Computed values

Task: estimate the mBEEF result for GdSc2ZnN (P4/mmm).
Answer: magnetization M 1.52 Bohr magnetons per atom

Task: estimate the MACE-MPA-0 (machine-learned potential) result for cadmium zirconate (CdZrO3) (Pnma) (constrained to the CaZrO3 lattice).
Answer: G_VRH 62.41 GPa, VRH-averaged elastic modulus E 164.5 GPa, ν_VRH 0.318, isotropic aggregate V_P 6.115 km s⁻¹, speed of sound (shear waves, polycrystal) 3.159 km s⁻¹ and θ_D from the mean sound velocity 443.7 K

Q: What does r²SCAN give for Ba3Al2GeSi (Imm2)?
A: The atomic volume is 31.8 Å^3/atom.

Q: What does rVV10 give for CoIr2In3 (P-3m1)?
A: The atomic volume is 17.2 Å^3/atom.

Q: What does GGA-PBEsol give for HfTa2SiC4 (P3m1)?
A: The theoretical electronic band gap is 0.00 eV.

Q: What does GGA-PBEsol give for ZrSi6C3Ge4 (Cm)?
A: The density is 4.605 g/cc, the mean nearest-neighbor separation is 2.127 Å, the cell parameter a is 10.94 Å, the cell length b is 3.065 Å, the unit cell dimension c is 12.62 Å and the ∠(a, c) of the conventional cell is 92.68 deg.

In the lab, IrGe (orthorhombic MnP-type, Pnma) shows a Debye temperature of 158 K (ceramic, calorimetric, low-temperature specific heat fit below 6 K).
Q: What does PET-OMAD-S (machine-learned potential) give for IrGe (P63/mmc)?
A: The θ_D from the mean sound velocity is 268.0 K.

Task: estimate the r²SCAN result for In2Al3As4Bi (I-4m2).
Answer: electron effective mass m* 0.06 m_0

Task: estimate the SevenNet-l3i5 (machine-learned potential) result for ScPb2TaO6 (P4/mbm).
Answer: atomic volume 13.8 Å^3/atom

Q: What does LAK give for HfWO4 (P4/nmm) (remark: doubtful: it includes the strain energy of another functional's geometry)?
A: The E_f is -2.69 eV per atom.

Measurements on unstrained La2Zr2O7 (Fd-3m) find a volume of 14.35 Å³/atom (diffraction).
Task: estimate the HSE result for La2Zr2O7 (Fd-3m) (-1% biaxial strain in the (001) plane).
Answer: atomic volume 14.1 Å^3/atom

Task: estimate the DFT-LDA result for Sr6In2O (Fm-3m) (remark: doubtful: it includes the strain energy of another functional's geometry).
Answer: E_f -0.89 eV per atom

Task: estimate the r²SCAN result for Sr3NiN2O (P4/mmm).
Answer: magnetization M 0.00 Bohr magnetons per atom

Task: estimate the r2SCAN-L result for HfSn2SiO8 (Pmm2).
Answer: electron effective mass m* 0.33 m_0

Q: What does AM05 give for Ti4In2Sn5Ge (Cm)?
A: The electronic DOS in a window of about ±0.4 eV centered on the Fermi energy is 0.499 states/eV per atom.

Q: What does rev-vdW-DF2 give for Al2BN2Sb (P3m1)?
A: The electronic DOS in a window of about ±0.4 eV centered on the Fermi energy is 0.120 states/eV per atom.

Task: estimate the r2SCAN+rVV10 result for W2Sn2S5Se3 (P3m1).
Answer: atomic volume 21.8 Å^3/atom

When C6H3I3 (P212121) is measured, the volume is 18.62 Å³/atom (161 K, diffraction).
Q: What does rev-vdW-DF2 give for C6H3I3 (P212121)?
A: The atomic volume is 18.8 Å^3/atom.

Task: estimate the GGA-PBEsol result for Pb4Zn2Se5Te (P3m1) (on the lattice of Cd4Zn2Se5Te) (remark: doubtful: the gap is so narrow that the bands may be crossed or inverted).
Answer: theoretical lowest direct bandgap 0.627 eV

Q: What does vdW-DF3-opt2 give for LaTaO4 (Cmc21) (-1.5% uniaxial strain along [100])?
A: The theoretical lowest direct bandgap is 3.676 eV.

Task: estimate the r²SCAN result for Hf2O (P-3m1).
Answer: E_f -1.92 eV per atom

Q: What does MACE-MPA-0 (machine-learned potential) give for Sc4PtNi2Sn (R-3m) (remark: without LO-TO splitting)?
A: The highest phonon wavenumber at q = 0 (without LO–TO splitting) is 227 cm⁻¹.

Q: What does HSE06+D3(BJ) give for C6H2F4O2 (P21/c)?
A: The electron effective mass m* is 0.61 m_0.

Q: What does DD-RSH-CAM give for Ca2Pb3O8 (C2/m)?
A: The theoretical lowest direct bandgap is 3.654 eV.